First-principles data

Task: estimate the DFT (PBEsol) result for TaWN<sub>2</sub> (100) (Imm2) (5.8 Å slab).
Answer: calculated band gap 0.00 eV

Task: estimate the PBE0@PBE result for a 2D sheet of Sn2SeSO8.
Answer: calculated band gap 5.79 eV

Q: What does HSE06 hybrid DFT give for the (100) surface of Mg2SnSiN4 (I-4) (11.8 Å film)?
A: The calculated band gap is 0.58 eV.

Task: estimate the HSE06@PBE result for Cs<sub>2</sub>Pb<sub>2</sub>Br<sub>3</sub>Cl<sub>3</sub> (Fmmm).
Answer: calculated band gap 2.26 eV
In the lab, CsPbBr1.5Cl1.5 (alloy, Pnma) shows a band gap of 2.72 eV.

Q: What does WC give for a 2D form of TaSnS<sub>2</sub>Se<sub>2</sub> (P2/m) (2-layer-thick film)?
A: The calculated band gap is 0.00 eV.

Q: What does DFT (PBEsol) give for Li<sub>3</sub>AgCl<sub>4</sub> (Pm-3m)?
A: The calculated band gap is 1.53 eV.

Task: estimate the DFT-LDA result for a (111)-oriented surface of Ta (tantalum) (Im-3m) (13.3 Å slab).
Answer: calculated band gap 0.00 eV
In the lab, bulk Ta (Im-3m) shows a band gap of 0 eV (a metal, no gap).

Q: What does HSE06 hybrid DFT give for ReO3-type scandium fluoride?
A: The calculated band gap is 8.84 eV.